First-principles data

CaZrN₂ in I-42d / PET-MAD-S 1.6 (machine-learned potential) / mean atomic volume 17 Å³ per atom
Fe₂WCSn in P4/mmm / r²SCAN / mean atomic volume 13 Å³ per atom
HfSn₄S₄Se₆ in P3m1, -1% biaxial strain in the (0001) plane / rev-vdW-DF2 / mean atomic volume 24 Å³ per atom
Mg₂HfGeO₆ in R3, R3 order with 46% unlike pairs / GGA-PBEsol / mean atomic volume 11 Å³ per atom
ScCoBC in Pm, Pm order with 33% unlike pairs / r2SCAN+rVV10 / mean atomic volume 11 Å³ per atom
Cu2SnTe3 in Imm2 / GGA-PBEsol / mean atomic volume 28 Å³ per atom
AgInTe₂ in Pna2₁ / GGA-PBEsol / mean atomic volume 33 Å³ per atom [experiment: AgInTe2 (I-42d): volume = 33.02 Å³/atom (diffraction)]
Hf₃ZrRu₄ in C2/m / r²SCAN / mean atomic volume 17 Å³ per atom